Computed values

When orthorhombic ordered Sn0.25Si0.75O2 in Pmmm is calculated with AM05, the volume is 9.0 Å³/atom.

When cubic SrCaSn2O6 in Fm-3m is calculated with LDA, the volume is 12.8 Å³/atom.

We ran MACE-MPA-0 (machine-learned potential) on tetragonal ordered Cs0.25K0.25Na0.5 in P4/mmm and found that its volume is 63.8 Å³/atom.

We ran r2SCAN+rVV10 on tetragonal CsKNb2O6 in P4/mmm and found that its volume is 13.3 Å³/atom.

When hexagonal BN in P-6m2 is calculated with rev-vdW-DF2, the volume is 8.9 Å³/atom. When BN (F-43m) is measured, the volume is 5.91 Å³/atom (diffraction).

When CsYCdN2 in P222 is calculated with MACE-MPA-0 (machine-learned potential), the volume is 26.2 Å³/atom.

When orthorhombic CdSnAsP in I2_12_12_1 is calculated with r²SCAN, the volume is 26.9 Å³/atom.

We ran PET-OMat-S (machine-learned potential) on wurtzite CdTe in P6_3mc and found that its volume is 36.4 Å³/atom. Experimentally, CdTe (F-43m) has a volume of 34.01 Å³/atom (diffraction).